Computed values

Within EAM (force field), tetragonal Fe2Co3Ni3 (P4mm) is found to have a c44 of 107.6 GPa.

Within SevenNet-l3i5 (machine-learned potential), rhombohedral GeSb2Se2Te2 (R-3m) is found to have a c44 of 12.32 GPa, a νH of 0.384, an isotropic aggregate VP of 3.243 km/s, a polycrystalline transverse sound velocity of 1.407 km/s and a ΘD (elastic) of 156.1 K.

CdHg4Te5 (I-4m2) was studied in SevenNet-l3i5 (machine-learned potential), where its c44 equals 17.77 GPa, its νH equals 0.340, its isotropic aggregate VP equals 2.664 km/s, its polycrystalline transverse sound velocity equals 1.310 km/s and its ΘD (elastic) equals 131.7 K.

TaW3 (R-3m) was studied in PET-OMAD-S (machine-learned potential), where its c44 equals 97.87 GPa, its νH equals 0.334, its isotropic aggregate VP equals 4.581 km/s, its polycrystalline transverse sound velocity equals 2.289 km/s and its ΘD (elastic) equals 302.8 K.

rhombohedral TiNiSi4 (R-3m) was studied in PET-OMat-S (machine-learned potential), where its c44 equals 88.75 GPa, its νH equals 0.276, its isotropic aggregate VP equals 7.114 km/s, its polycrystalline transverse sound velocity equals 3.957 km/s and its ΘD (elastic) equals 533.9 K.

rhombohedral HgZnSeS (R3m) was studied in r2SCAN+D3(BJ), where its c44 equals 18.22 GPa, its νH equals 0.354, its isotropic aggregate VP equals 3.671 km/s, its polycrystalline transverse sound velocity equals 1.747 km/s and its ΘD (elastic) equals 203.3 K.

hexagonal MoRuN2 (P63/mmc) was studied in PET-OMAD-S (machine-learned potential), where its c44 equals 74.58 GPa.

Within optB88-vdW, β-Co is found to have a c44 of 137.1 GPa, a maximum local spin moment of 1.608 Bohr magnetons, a νH of 0.300, an isotropic aggregate VP of 6.100 km/s, a polycrystalline transverse sound velocity of 3.260 km/s and a ΘD (elastic) of 491.2 K. In the lab, it shows a C44 of 92 GPa (298 K), a Poisson's ratio of 0.337 (β (fcc), 298 K) and a Debye temperature of 410 K (cubic). In the lab, Co (P63/mmc) shows a transverse speed of sound of 3.04 km/s (polycrystal). In the lab, Co (cubic close-packed (fcc), nanocrystalline, Fm-3m) shows an ordered moment of 1.8 μB (film, 21.6 nm, for Co, 300 K, SQUID magnetometry). In the lab, Co (hcp, P63/mmc) shows a longitudinal speed of sound of 5.798 km/s (polycrystal).

Within MEAM (force field), trigonal MnFeCo (P3m1) is found to have a c44 of 45.10 GPa, a νH of 0.356, an isotropic aggregate VP of 5.567 km/s, a polycrystalline transverse sound velocity of 2.630 km/s and a ΘD (elastic) of 388.5 K.

trigonal Se (P3121) was studied in PET-OMat-S+D3(BJ) (machine-learned potential), where its c44 equals 30.16 GPa and its νH equals 0.252. In experiments on it, the C44 is 14.9 GPa (hexagonal, single crystal, 300 K) and the Poisson's ratio is 0.27.

TaMo3Ge4Si4 (I4mm) was studied in MACE-MPA-0 (machine-learned potential), where its c44 equals 123.0 GPa, its highest zone-center phonon frequency of the computed cell equals 316.7 cm^-1 and its ΔH_mix relative to TaGeSi (I4mm) and MoGeSi (I4mm) equals -0.861 meV/atom.

Within MACE-MPA-0 (machine-learned potential), rhombohedral InAlO3 (R-3c) is found to have a c44 of 77.73 GPa, a highest zone-center phonon frequency of the computed cell of 667.2 cm^-1, a νH of 0.371, an isotropic aggregate VP of 6.275 km/s, a polycrystalline transverse sound velocity of 2.843 km/s and a ΘD (elastic) of 439.3 K.

hexagonal Hf3ZrNb4N8 (P-6m2) was studied in PET-MAD-S 1.6 (machine-learned potential), where its c44 equals 164.0 GPa, its highest zone-center phonon frequency of the computed cell equals 665.7 cm^-1, its ΔH_mix relative to HfNbN2 (P-6m2) and ZrNbN2 (P-6m2) equals -0.815 meV/atom, its νH equals 0.198, its isotropic aggregate VP equals 6.788 km/s and its polycrystalline transverse sound velocity equals 4.165 km/s.

Within DFT-PBE, AgCu3O2 (R-3m) (remark: doubtful) is found to have a c44 of 5.65 GPa, a νH of 0.435, an isotropic aggregate VP of 3.643 km/s, a polycrystalline transverse sound velocity of 1.235 km/s and a ΘD (elastic) of 170.8 K.

Within DFT-PBEsol, trigonal Mg4Sn3SiN8 (P3m1) (remark: doubtful) is found to have a c44 of 53.37 GPa, a νH of 0.296, an isotropic aggregate VP of 6.713 km/s, a polycrystalline transverse sound velocity of 3.613 km/s and a ΘD (elastic) of 509.0 K.

Within PBE+D3(BJ), trigonal TaWSSe3 (P3m1) is found to have a c44 of 15.62 GPa and a νH of 0.241.